Compound & Symmetry & Case & Method & Remark & Result & experimental value \\
\hline
zinc-blende ZnS & F-43m & (110) surface, 9.5 Å film & PBEsol+U & - & ionization energy 6.32 eV & ionisation energy 7.5 eV ((110) face, photoemission) \\
alpha-aluminum(III) oxide (10-11) surface & - & t_film = 7.9 Å & r²SCAN+D3(BJ) & - & surface energy σ 2.68 J/m2 & Al2O3 (R-3c): mean surface energy 1 J/m² (from equilibrium with liquid nickel, sessile drop) \\
AsPTe3 & - & neutral vacancy on the Te sublattice (next to 3 P) in a sheet, vs. pure elements, 30 atoms/cell & revPBE+D3(BJ) & doubtful: it includes the strain energy of another functional's geometry & formation energy 1.83 eV & - \\
trigonal Te & P3121 & (0001) surface, 9.9 Å film & DFT (r2SCAN) & - & surface energy σ 0.38 J/m2 & - \\
CoCuTe4 (001) surface & No. 14 & t_film = 9.5 Å & DFT-PBE & doubtful: it includes the strain energy of another functional's geometry & surface energy σ 0.31 J/m2 & - \\
black arsenic & - & - & DFT (LDA) & - & density of electronic states g(E) within roughly 0.2 eV on either side of the Fermi level 0.093 states/eV per atom & - \\
Hf2Se3S & - & sheet & DFT-PBE & - & EA 5.03 eV & - \\
wurtzite CdSe & P63mc & (10-10) surface, 14.9 Å film & PBE+D4 & - & surface energy σ 0.40 J/m2 & - \\
Al4PAs2Sb & Pmm2 & - & GFN1-xTB (tight binding) & - & highest zone-center phonon frequency of the computed cell 413.4 cm^-1 & - \\
D03 Fe3Ga (110) surface & - & t_film = 4.0 Å & DFT-PBEsol & - & magnetic moment per atom 1.83 μ_B/atom & - \\
ZrPtGe2 & No. 31 & - & DFT-PBEsol & - & cell parameter a 4.077 Å; cell parameter along the b axis 6.187 Å; unit-cell parameter c 5.511 Å; density 10.31 g/cm³; average nearest-neighbor distance 2.588 Å; shortest interatomic distance 2.532 Å & - \\
A15 trichromium silicide & - & Ti replacing Cr, site fraction 1/24 & PET-OMat-S (machine-learned potential) & - & substitution energy -0.20 eV & - \\
scheelite zirconium orthogermanate (001) surface & - & t_film = 5.3 Å & HSE06@PBE & - & theoretical minimum vertical band gap 5.819 eV & - \\
NaBaP & No. 189 & - & PBE+D3(BJ) & - & formation energy -0.83 eV atom⁻¹ & - \\
PbCdTe2 (11-20) surface & No. 166 & t_film = 9.0 Å & DFT-PBEsol & - & ionization energy 4.75 eV & - \\
Al7P3Sb2As2 & P1 & - & GFN1-xTB (tight binding) & - & average volume per atom 22.2 Å³ per atom & - \\
InTaS2Se2 & No. 6 & 2D sheet, layer count 2 & PBE+D3(BJ) & doubtful & ionization energy 5.56 eV & - \\
ordered Ta0.5Nb0.5C (11-20) surface & No. 187 & t_film = 9.1 Å & DFT (r2SCAN) & - & density of electronic states g(E) within roughly 0.2 eV on either side of the Fermi level 0.487 states/eV per atom & - \\
ordered InSe0.75S0.25 & No. 12 & 2D sheet, 1-layer & r²SCAN+D3(BJ) & - & theoretical Eg 2.09 eV & - \\
ordered AlSe0.5S0.5 & No. 160 & neutral Al-on-S antisite, 28-atom supercell & PBE+D3(BJ) & - & net spin magnetization integrated over the cell 1 μ_B; largest on-site spin moment 0.061 μ_B & - \\
NiAs-type chromium monoantimonide (10-10) surface & - & t_film = 10.3 Å & DFT-PBEsol & - & average nearest-neighbor distance 2.682 Å; film thickness measured between the outermost atomic centers 9.161 Å; shortest interatomic distance 2.675 Å & - \\
W2S3Se & P3m1 & V substituting for W (next to 6 S), 25% V & hybrid DFT (HSE06) & doubtful: the step to a band edge, which was taken from another method's bands, may not hold here & theoretical E_gap (HOMO-LUMO) 0.000 eV & - \\
TiAl4 (001) surface & No. 71 & t_film = 21.1 Å & revPBE & - & density of electronic states g(E) within roughly 0.2 eV on either side of the Fermi level 0.772 states/eV per atom & - \\
t-hafnium(IV) oxide (100) surface & - & t_film = 7.2 Å & DFT (r2SCAN) & - & theoretical Eg 4.21 eV & bulk HfO2 (phase not stated): band gap 5.65 eV (300 K) \\